First-principles data

At the PET-MAD-S 1.6 (machine-learned potential) level, monoclinic HfZr4NbN6 (Cm, #8) ((001) biaxial strain, ε_∥ = +3%, ε_⊥ = 0) shows an elastic strain energy of 33.57 meV per atom and an average of the two in-plane principal stresses (tension taken as positive) of 14.14 GPa.
At the GFN1-xTB (tight binding) level, orthorhombic WMoSSe3 (Pmn21, #31) ((010) biaxial strain, ε = +1%) shows a calculated E_g of 0.80 eV.
According to PBEsol, rhombohedral InGaCdO4 (R3m, #160) (remark: doubtful) has an average high-frequency dielectric constant of 5.368 and a long-wavelength refractive index n_∞ averaged over polarisation directions of 2.317.
At the LDA level, ZrCoBi (F-43m) (+4.5% biaxial strain in the (110) plane, other dimensions held) shows a calculated minimum vertical band gap of 1.077 eV.
At the SevenNet-l3i5 (machine-learned potential) level, tetragonal WSeO6 (P4mm, #99) shows a Hill shear modulus of 52.19 GPa, a polycrystalline Young's modulus (Hill) of 130.1 GPa, a frequency of the highest optical mode at Γ in the computed cell of 962.2 cm^-1, a ν_H of 0.246, an aggregate compressional wave velocity V_P of 5.314 km/s and a transverse acoustic velocity v_T in polycrystalline form of 3.084 km/s.
According to r2SCAN, orthorhombic TiNbGe2 (Cmmm, #65) has a longest Ti–X distance (X = first-shell neighbor) of 2.594 Å.
At the rev-vdW-DF2 level, monoclinic B6N5As (Cm, #8) shows a mean distance between the arsenic site and the 3 closest atoms of 2.038 Å.
According to PET-OMat-S (machine-learned potential), ZrW2TiSi4 (Pmm2) has a bulk elastic modulus of 156 GPa.
According to PBE+D3(BJ), Cd4S3Se (P3m1) has a formation energy of -0.69 eV per atom.
According to EAM (force field), cubic molybdenum (Fm-3m, #225) (remark: doubtful: the cell is unstable against strain in DFT) has a Hill shear modulus of 53.40 GPa, a polycrystalline Young's modulus (Hill) of 141.4 GPa, an elastic tensor component C11 of 174.8 GPa, an elastic tensor component C12 of 113.8 GPa, an elastic tensor component C44 of 77.71 GPa and a ν_H of 0.324. As measured, Mo (Im-3m) has a shear modulus of 117 GPa (297 K). As measured, Mo (bcc, Im-3m) has a Young's modulus of 317 GPa (294 K). As measured, Mo (phase not stated) has a Poisson's ratio of 0.3 (180 K, Hill average from single-crystal stiffnesses).
According to PBE+D3(BJ), orthorhombic ordered LiGa0.5Al1.5 (Pmmm, #47) has a DOS within ~0.2 eV of E_F of 0.329 states/eV per atom.
At the PBE level, monoclinic MgHg3S3Se (Pm, #6) ((001) biaxial strain, ε_∥ = +2%, ε_⊥ = 0) shows an elastic strain energy of 6.836 meV per atom and an average of the two in-plane principal stresses (tension taken as positive) of 1.996 GPa.
According to PBE, half-Heusler MnPtSn (F-43m) (at 12 GPa) (remark: without LO-TO splitting) has a highest Γ-point phonon frequency of 201 cm^-1.
At the SCAN level, TaWMo (I4mm) (remark: doubtful: it includes the strain energy of another functional's geometry) shows a formation energy of -0.16 eV per atom.
At the PET-MAD-S 1.6 (machine-learned potential) level, tetragonal Pb3Zn3S2Se4 (P4mm, #99) shows a formation energy of -0.53 eV per atom.
According to rev-vdW-DF2, SiS2-type beryllium dichloride (+4.5% [001] uniaxial strain) has a hole effective mass m_h* harmonically averaged over directions of 2.538 m₀, an elastic strain energy of 9.177 meV per atom and a σ_uniaxial (tensile > 0) of 3.152 GPa.
At the PBEsol level, tetragonal ordered CdTe0.5Se0.5 (P-4m2, #115) ((110) biaxial strain, ε_∥ = -3.6%, ε_⊥ = 0) shows a hole effective mass m_h* harmonically averaged over directions of 0.141 m₀, an elastic strain energy of 28.57 meV per atom and an average of the two in-plane principal stresses (tension taken as positive) of -4.184 GPa.
According to PBE, a two-dimensional (2D) nanosheet of PtSTe has a calculated E_g of 0.27 eV.
According to PBEsol, VMnZn6 (P4/mmm) (-2.4% biaxial strain in the (001) plane) (remark: doubtful) has an ε_zz (z normal to the (001) plane) of 2.351 %.
According to LDA, orthorhombic Co2Pt3PdNi2 (Pmm2, #25) has a net magnetization of 0.83 μ_B/atom.
According to PET-OMat-S (machine-learned potential), tetragonal Ca3BN3 (P4/mmm, #123) (+2.25% [100] uniaxial strain, lateral dimensions fixed) has an elastic strain energy of 3.534 meV per atom and a σ_uniaxial (tensile > 0) of 3.381 GPa.
According to PBE, rutile WO2 (P42/mnm) has a frequency of the highest optical mode at Γ in the computed cell of 711.5 cm^-1.
At the r2SCAN level, monoclinic TaNb2AsO10 (Pm, #6) shows a hole effective mass m_h* harmonically averaged over directions of 1.718 m₀.
At the r2SCAN level, NbWAl10 (R-3) (+1% uniaxial strain along [0001]) shows a DOS within ~0.4 eV of E_F of 0.205 states/eV per atom, an elastic strain energy of 1.288 meV per atom and a σ_uniaxial (tensile > 0) of 2.603 GPa.
At the PBE level, cubic copper dioxide (Fd-3m, #227) (P = 4 GPa) shows a mean atomic volume of 11.2 Å³ per atom. As measured, CuO2 (Fmmm) at ambient pressure has a volume of 18.93 Å³/atom (diffraction).
At the PBEsol level, Ti4Al2CN (P-3m1) (at 7.5 GPa) shows a mean atomic volume of 12.7 Å³ per atom.
According to PBEsol0, monoclinic Sc2Cd3SnO8 (Cm, #8) has a calculated minimum vertical band gap of 3.223 eV.
According to PBEsol, cubic ordered Mg0.75Zn0.25 (Pm-3m, #221) has a mean atomic volume of 19.7 Å³ per atom.
According to PBE, monoclinic NaSb (P21/c, #14) (+3% [100] uniaxial strain, lateral dimensions fixed) has an electron effective mass of 0.23 m₀.
At the PBE level, a two-dimensional (2D) nanosheet of TiVO4 (uniaxial ΔL/L_0 = -0.75% along the in-plane direction orthogonal to a shortest lattice vector) shows a DOS within ~0.2 eV of E_F of 0.617 states/eV per atom, a spin polarization near E_F of 100 %, a maximum spin magnetic moment on a single atom of 0.962 μB, an elastic strain energy of 0.770 meV per atom and a uniaxial stress (tension positive) of -0.931 N/m.
At the r2SCAN level, InAlSb2 (R3m) (-2% uniaxial strain along [0001]) shows a hole effective mass m_h* harmonically averaged over directions of 0.109 m₀.
At the PBEsol level, orthorhombic GaB3N2As2 (Amm2, #38) shows a mean atomic volume of 11.2 Å³ per atom.